crystal	symmetry	system	theory	volume per atom [Å3/atom]	experiment
Al2S5SrZn	P21/c	-	r²SCAN	23	-
N2ScV	R-3m	-	r²SCAN	10	-
Be4AlC2HS	P63mc	-	r²SCAN	11	-
B2Hf5	P-6m2	-	r²SCAN	17	-
Al2NiO5	P21/c	-	r²SCAN+U	9	-
zircon-type DyO4V	-	-	r²SCAN	13	volume 13.42 Å³/atom (diffraction)
Ga8Si	P2/c	-	r²SCAN	19	-
BiCu3F11Fr2	Cm	-	r²SCAN+U	18	-
BiGaO5Zr	C2	no spin	r²SCAN+rVV10	13	-
BaFeSn	Cmcm	-	r²SCAN	30	-
Ag3B2	P-3	-	r²SCAN	13	-
BiGeNbSe6	C2/c	-	r²SCAN+rVV10	27	-